Calculated properties

Calculations on MoWS4 [Pmma] (at 2 gigapascals) with PBE+D3(BJ) yield an electron band mass of 0.57 m_e. Calculations on WN2 [Fd-3m] (+4.5% uniaxial strain along [001]) with PBE (remark: without LO-TO splitting) yield a highest phonon wavenumber at q = 0 (without LO–TO splitting) of 1196 1/cm. Calculations on a sheet of Sb2Te3 with PBE+D4 yield a VBM depth below vacuum of 4.91 eV. With PBE, we obtain for alpha-silicon nitride ((0001) in-plane biaxial strain of +1.5%) a volume of 10.9 A^3/atom. When unstrained Si3N4 (P31c) is measured, the volume is 10.49 Å³/atom (diffraction). Calculations on silicon carbide (SiC) [P63/mmc] with r2SCAN yield a density of states N(E) averaged over approximately E_F ± 0.2 eV of 0.095 states/eV per atom. Calculations on γ-GaSe [R3m] with GW (G0W0 from PBE) yield a calculated direct band gap of 1.959 eV. Measurements on GaSe (R3m) find a band gap of 2.0 eV. Calculations on Hf2SrBaO6 [P4/mmm] ((001) in-plane biaxial strain of -2%) with PBE (remark: doubtful) yield a hole eff. mass (directional harmonic avg.) of 1.258 m_e and an energy difference ΔE with respect to the unstrained lattice of 14.86 meV atom⁻¹. With SevenNet-l3i5 (machine-learned potential), we obtain for MoWO6 [P21] (uniaxial [100] strain of +3%, laterally clamped) (remark: doubtful) an energy difference ΔE with respect to the unstrained lattice of 4.742 meV atom⁻¹ and an applied uniaxial stress (σ > 0 for tension) of 3.219 GPa. Calculations on HgPbSe2 [P3m1] with RPBE yield a heat of formation of -0.41 eV atom⁻¹. Calculations on fluorite-type stannic oxide (lattice parameters set to ZrO2 values) with PBEsol yield a B_0 of 221 GPa. Experimentally, unstrained SnO2 (cassiterite (rutile structure), P42/mnm) has a bulk modulus of 212.3 GPa (298 K, adiabatic). Calculations on Sr2ZrSnO6 [P4mm] with rigid-ion Morse (force field) yield a Hill-averaged shear modulus G_H of 97.43 GPa, a polycrystalline Young's modulus (Hill) of 245.0 GPa, an elastic tensor component C11 of 349.3 GPa, an elastic tensor component C12 of 78.61 GPa, an elastic tensor component C13 of 80.16 GPa and an elastic tensor component C33 of 338.8 GPa. Calculations on InAg [P3m1] (uniaxial strain ε = +1.6% along [0001]) with LDA yield a calculated band gap of 0.00 eV. Calculations on NiCo2Si6 [P-3m1] ((0001) in-plane biaxial strain of -0.5%) with GFN1-xTB (tight binding) yield an energy difference ΔE with respect to the unstrained lattice of 0.519 meV atom⁻¹ and a mean in-plane stress (negative in compression) of -1.232 GPa. Calculations on Cs6CoZnCl10 [I-42m] with TPSS yield a largest local spin magnetic moment μ_spin of 2.398 Bohr magnetons. With r2SCAN, we obtain for wurtzite indium(III) antimonide (+2.25% shear, axes [0001] and [11-20]) an energy difference ΔE with respect to the unstrained lattice of 0.928 meV atom⁻¹ and a shear stress τ of 0.384 GPa. Calculations on In4B2N3P3 [P3m1] with SCAN yield a density of states N(E) averaged over approximately E_F ± 0.4 eV of 0.178 states/eV per atom. Calculations on CoRu [R-3m] with PBE yield a heat of formation of 0.19 eV atom⁻¹. With PBE, we obtain for HfZrGe2O8 [I-4] (at 5 GPa) a relative volume change of -2.247 %. Calculations on SnHgSeTe [P4/mmm] with PET-MAD-S 1.6 (machine-learned potential) yield a heat of formation of -0.23 eV atom⁻¹. With vdW-DF, we obtain for an isolated sheet of MoSeTe (remark: doubtful) an electron affinity (EA) of 3.73 eV. With PBE, we obtain for aluminium tantalate (AlTaO4) [Cmmm] a volume of 10.5 A^3/atom. In experiments on AlTaO4 (C2/m), the volume is 11.73 Å³/atom (diffraction). Calculations on an isolated sheet of titanium(III) fluoride (TiF3) with PBEsol yield a net spin moment of 0.25 μB/atom. Calculations on FeGe2Te2Se [P1] with PET-OMat-S (machine-learned potential) (remark: not the ground state) yield a B_0 of 30 GPa. Calculations on NbTa5N6 [R3] (at 6 gigapascals) with PET-OMAD-S (machine-learned potential) yield a volume of 12.5 A^3/atom.